At the rMS-RPBEl level, vanadium palladium carbide (V2Pd2C) in R-3m, rhombohedral shows a volume of 12.4 Å³/atom.
At the BEEF-vdW level, δ-TaNO shows a volume of 13.4 Å³/atom. In the lab, TaNO (P21/c) shows a volume of 10.76 Å³/atom (diffraction).
According to PET-MAD-S 1.6 (machine-learned potential), m-HfO2 (at 2 gigapascals) has a volume of 11.5 Å³/atom. In experiments on HfO2 (P21/c) at ambient pressure, the volume is 11.53 Å³/atom (diffraction).
According to LDA, Al1 H1 Rb1 Sb1 in P3m1, trigonal has a volume of 24.8 Å³/atom.
At the r²SCAN level, the In-Pb compound In7Pb2 in P-31m, trigonal shows a volume of 27.5 Å³/atom.
According to HISS, the Cd-Rh-In compound CdRh2In in Fm-3m, cubic has a volume of 16.0 Å³/atom.
According to rVV10, Re2MoS5Te in P3m1 has a volume of 19.5 Å³/atom.
At the HISS level, S2 Si1 in P3221, trigonal (at 4.5 gigapascals) shows a volume of 19.4 Å³/atom. As measured, S2 Si1 (I-42d) at ambient pressure has a volume of 21.34 Å³/atom (diffraction).
According to SCAN+rVV10, Ba2CaSe3 in P-3m1 has a volume of 32.5 Å³/atom.
According to r²SCAN, tin telluride (SnTe3) in P4/mmm, tetragonal has a volume of 32.3 Å³/atom.
According to WC, lithium bismuth tungsten oxide (LiBiW2O8) in I-4, tetragonal has a volume of 12.8 Å³/atom.
According to r²SCAN, Ag3 Al1 Ga2 Li3 Sc3 in Imm2, orthorhombic has a volume of 16.6 Å³/atom.
According to LDA, the Sr-Rh compound Sr2Rh in Fm-3m, cubic has a volume of 29.5 Å³/atom.
According to PET-OMAD-S (machine-learned potential), Al1 As1 O4 in Cmcm, orthorhombic has a volume of 10.6 Å³/atom. In the lab, Al1 As1 O4 (P3121) shows a volume of 13.68 Å³/atom (diffraction).
At the LDA level, the Sr-Ca-Pt compound SrCa3Pt in Pm-3m, cubic shows a volume of 34.5 Å³/atom.
According to rVV10, Nb1 S1 Se3 W1 in P3m1, trigonal has a volume of 21.4 Å³/atom.